Simulation summary

SmMn7O12 [Im-3] was studied in r2SCAN, where its shear modulus equals 82 GPa and its Young's modulus equals 219 GPa. Within r2SCAN+rVV10, Sr2IrO5 [Pna2_1, no. 33] is found to have a shear modulus of 54 GPa and a Young's modulus of 138 GPa. Sc5Te3 [P6_3/mcm, no. 193] was studied in r2SCAN, where its shear modulus equals 30 GPa and its Young's modulus equals 80 GPa. Na2BeSe2 [Ibam, no. 72] was studied in r2SCAN, where its shear modulus equals 18 GPa and its Young's modulus equals 46 GPa. Within r2SCAN, ZnZrN2 [I4_1/amd, no. 141] is found to have a shear modulus of 87 GPa and a Young's modulus of 226 GPa. Hf2NiAl3 [R-3m, no. 166] was studied in r2SCAN, where its shear modulus equals 104 GPa and its Young's modulus equals 251 GPa. Ti3GaC2 [P63/mmc] was studied in r2SCAN, where its shear modulus equals 137 GPa and its Young's modulus equals 325 GPa. naquite (FeSi) was studied in r2SCAN, where its shear modulus equals 134 GPa and its Young's modulus equals 328 GPa. Measurements on it find a shear modulus of 116.5 GPa (ultrasonic interferometry with synchrotron X-rays) and a Young's modulus of 310 GPa.